First-principles data

Within LAK, Pd₃InSn₂ (P6̄m2, No. 187) (at 2 GPa) is found to have a calculated bandgap of 0.00 eV. Mo2CrTaN4 (P-3m1) was studied in BLYP, where its density of states N(E) averaged over approximately E_F ± 0.2 eV equals 0.514 states/eV per atom. TiMo₂Cu (P4mm, No. 99) was studied in vdW-DF3-opt2, where its average volume per atom equals 14.6 Å³ per atom. Within DFT-PBEsol, RbKCdO₂ (I4mm, No. 107) is found to have an average volume per atom of 22.6 Å³ per atom. Ca₃GeO (Imma, No. 74) (+1% strain applied along the [100] axis) was studied in DFT-HSE06, where its calculated bandgap equals 0.58 eV. When unstrained Ca3GeO (Imma) is measured, the band gap is 0.8 eV (powder, diffuse reflectance). Within DFT-PBEsol, B27 FeB is found to have a formation energy per atom of -0.43 eV atom⁻¹. As measured, FeB (Pnma) has a formation enthalpy of -71.13 kJ/mol, or -0.3686 eV/atom (298 K). La₂Co₁₇ (R3̄m, No. 166) was studied in DFT-PBEsol, where its net magnetic moment μ equals 1.30 Bohr magnetons per atom. Within DFT-r2SCAN, Ta3WS6 (R3) (+2.4% uniaxial strain along [11-20], other dimensions held) is found to have an average nearest-neighbor distance of 2.440 Å, a shortest S–neighbor distance in the first coordination shell of 2.411 Å and a longest S–neighbour distance in the first coordination sphere of 2.565 Å. Li3PSe4 (Pmn21) (-2.4% biaxial strain in the (010) plane) was studied in r²SCAN+D3(BJ) (remark: doubtful), where its harmonic mean of the directional hole effective masses equals 1.378 m0. ordered W₁.₅Mo₀.₅Si (Fmm2, No. 42) (lattice fixed to that of Ta₃MoSi₂) was studied in DFT-r2SCAN, where its average nearest-neighbor distance equals 2.587 Å and its average nearest-neighbor distance at the 15-coordinate W site equals 2.993 Å. Within DFT-r2SCAN, FeSn (C2/m, No. 12) (spin-polarized, FM) is found to have a density of states N(E) averaged over approximately E_F ± 0.4 eV of 0.529 states/eV per atom, a spin polarization ratio near the Fermi energy of -43.30 % and a max. atomic spin moment m_s of 2.452 Bohr magnetons. When FeSn (P6/mmm) is measured, the ordered moment is 1.55 μB (for Fe, 4.2 K). Within DFT (LDA), In₄Al₂N₅As (P3m1, No. 156) (lattice fixed to that of In₄Ga₂N₅As) is found to have a density of states N(E) averaged over approximately E_F ± 0.4 eV of 0.190 states/eV per atom. Within DFT-r2SCAN, CaBiSeS (R3m) is found to have a density of states N(E) averaged over approximately E_F ± 0.2 eV of 0.577 states/eV per atom and an avg. Fermi velocity v_F of 3.942 10⁵ m/s. In₅GaN₃As₃ (P3m1, No. 156) (at 10 GPa) was studied in DFT-PBEsol, where its density of states N(E) averaged over approximately E_F ± 0.4 eV equals 0.289 states/eV per atom. LaInS₂ (R3̄m, No. 166) (biaxially strained by +3% in the (0001) plane) was studied in DFT-PBEsol, where its average volume per atom equals 28.3 Å³ per atom. TiNb2Pb (P42/mmc) was studied in DFT (LDA), where its density of states N(E) averaged over approximately E_F ± 0.2 eV equals 1.639 states/eV per atom and its max. atomic spin moment m_s equals 0.000 Bohr magnetons. urea phase IV (CH₄N₂O) was studied in rVV10, where its lattice parameter c equals 4.709 Å, its density equals 1.541 g/cc, its average nearest-neighbor distance equals 1.084 Å, its shortest N–neighbor distance in the first coordination shell equals 1.020 Å and its longest N–neighbour distance in the first coordination sphere equals 1.020 Å. Fe₂Ir₄GaAl (P4/mmm, No. 123) was studied in DFT (LDA) (remark: doubtful), where its magnetocrystalline anisotropy K per atom (K > 0 for an easy axis) equals -0.020 meV/atom and its magnetocrystalline anisotropy energy per unit volume (positive values favor an easy axis) equals -0.251 MJ/m³. AcRuCoO₆ (P312, No. 149) was studied in DFT-r2SCAN, where its net magnetic moment μ equals 0.22 Bohr magnetons per atom. Pd6AlBi (Amm2) was studied in OFR2, where its density of states N(E) averaged over approximately E_F ± 0.4 eV equals 0.465 states/eV per atom. Within EAM (force field), TiCo₆Pt₅ (Cmmm, No. 65) is found to have a frequency of the lowest Γ-point optical mode (negative values denote imaginary frequencies) of 76.44 cm-1. Within DFT-HSE06, stannite Cu2CdSnS4 (I-42m) (+0.5% uniaxial strain along [110]) is found to have a calculated bandgap of 1.22 eV. As measured, unstrained Cu2CdSnS4 (stannite, I-42m) has a band gap of 1.29 eV (direct). Within DFT-PBEsol, ZrVSi₂O₇ (C2, No. 5) (without spin polarization) is found to have a ΔE with respect to the FM-initialized state of 946.7 meV per V atom. Within r²SCAN+rVV10, Ta₂V₂CrRh (Cm, No. 8) is found to have a density of states N(E) averaged over approximately E_F ± 0.4 eV of 0.679 states/eV per atom and an energy relative to the ordered Amm2 structure of 14.16 meV/atom. Within HSE06+D3(BJ), 2H-TaS₂ (uniaxially strained by +2.4% along [11̄00], zero transverse strain) is found to have a density of states N(E) averaged over approximately E_F ± 0.2 eV of 0.618 states/eV per atom, a strain energy E_s of 7.253 meV/atom and a uniaxial stress σ (positive in tension) of 5.199 GPa. Y₁₆Ni₄Zn₃Al (R3m, No. 160) was studied in DFT-PBE, where its formation energy per atom equals -0.30 eV atom⁻¹. 1T-TiSe2 (P-3m1) (at 0.5 GPa) was studied in rVV10, where its bulk modulus K equals 43 GPa. CeSF (P6₃/mmc, No. 194) was studied in SevenNet-l3i5 (machine-learned potential), where its formation energy per atom equals -2.91 eV atom⁻¹. Within MEAM (force field), MnFe₁₄Co (Cmmm, No. 65) (-1% strain applied along the [100] axis) is found to have a strain energy E_s of 0.483 meV/atom and a uniaxial stress σ (positive in tension) of -1.337 GPa. Within B3PW91, BaCu₂O₂ (I4₁/amd, No. 141) (+1% strain applied along the [001] axis) is found to have a calculated bandgap of 3.15 eV. Cr₂Pt₃Cu (P4/mmm, No. 123) was studied in DFT-PBEsol, where its net magnetic moment μ equals 0.14 Bohr magnetons per atom. BaSrSc₄O₈ (P3̄1m, No. 162) was studied in WC (remark: doubtful: it includes the strain energy of another functional's geometry), where its formation energy per atom equals -3.25 eV atom⁻¹.